| formula | symmetry | experiment | functional | volume [Å³ per atom] |
|---|---|---|---|---|
| rhombohedral AlInO3 | R3c | - | SevenNet-l3i5 (machine-learned potential) | 10.6 |
| alpha-BeCl2 | Ibam | volume = 22.58 Å³/atom (diffraction) | rev-vdW-DF2 | 21.6 |